Q: What does PET-OMAD-S (machine-learned potential) give for ordered Mg0.2Zn0.8Se0.6Te0.4 (space group Cm, #8)?
A: The energy of formation is -0.7 eV/atom.

Q: What does r2SCAN give for a two-dimensional structure of MoSeTe (space group P63mc, #186) (1 ML) (remark: doubtful: it includes the strain energy of another functional's geometry)?
A: The energy of formation is -0.5 eV/atom.

Task: estimate the r2SCAN result for CdBiS2Br (space group C2/m, #12) (remark: doubtful: it includes the strain energy of another functional's geometry).
Answer: energy of formation -0.7 eV/atom

Task: estimate the PBE result for ferroelectric LiNbO3 (space group R3c) (remark: doubtful: it includes the strain energy of another functional's geometry).
Answer: energy of formation -2.6 eV/atom
When it is measured, the formation enthalpy is -1342 kJ/mol, or -2.782 eV/atom (rhombohedral, powder, 298 K, oxide melt solution calorimetry with thermochemical cycle).

Q: What does LDA give for the platinum nickel silicide PtNiSi2 (space group Pmc21, #26)?
A: The energy of formation is -0.7 eV/atom.

Task: estimate the LDA result for NbWS2Se2 (space group Cm) (remark: doubtful: it includes the strain energy of another functional's geometry).
Answer: energy of formation -0.9 eV/atom

Task: estimate the r2SCAN+rVV10 result for Ge2SiN4 (space group Pm, #6) (remark: doubtful: it includes the strain energy of another functional's geometry).
Answer: energy of formation -0.6 eV/atom

Task: estimate the PBEsol result for HfSi2N4 (space group R3m, #160) (remark: doubtful).
Answer: energy of formation -1.1 eV/atom

Q: What does BLYP give for Ta3Nb3C4N2 (space group C2) (remark: doubtful: it includes the strain energy of another functional's geometry)?
A: The energy of formation is -0.6 eV/atom.

Q: What does LAK give for a two-dimensional structure of cadmium titanium chloride CdTiCl6 (space group C2, #5) (1 ML) (remark: doubtful: it includes the strain energy of another functional's geometry)?
A: The energy of formation is -1.7 eV/atom.

Q: What does PET-MAD-S 1.6 (machine-learned potential) give for CsCl-type cesium hydride (space group Pm-3m, #221)?
A: The energy of formation is -0.2 eV/atom.
In the lab, CsH (Fm-3m) shows a formation enthalpy of -56.5 kJ/mol (298 K).

Task: estimate the PBE+D3(BJ) result for Cd3Hg3S3TeSe2 (space group P31m, #157) (remark: doubtful: it includes the strain energy of another functional's geometry).
Answer: energy of formation -0.4 eV/atom

Q: What does MACE-MPA-0+D3(BJ) (machine-learned potential) give for ordered Si0.75Ge0.25O2 (space group C2/m, #12)?
A: The energy of formation is -2.6 eV/atom.

Task: estimate the LDA result for ordered HfGe1.5Si0.5N4 (space group R-3m, #166) (remark: doubtful: it includes the strain energy of another functional's geometry).
Answer: energy of formation -1.0 eV/atom

Task: estimate the PBE+D3(BJ) result for ordered CuIn0.5Ga0.5O2 (space group P-3m1, #164).
Answer: energy of formation -1.2 eV/atom

Task: estimate the PBE+D3(BJ) result for ordered Cd0.5Zn0.5S (space group R3m, #160) (remark: doubtful: it includes the strain energy of another functional's geometry).
Answer: energy of formation -0.7 eV/atom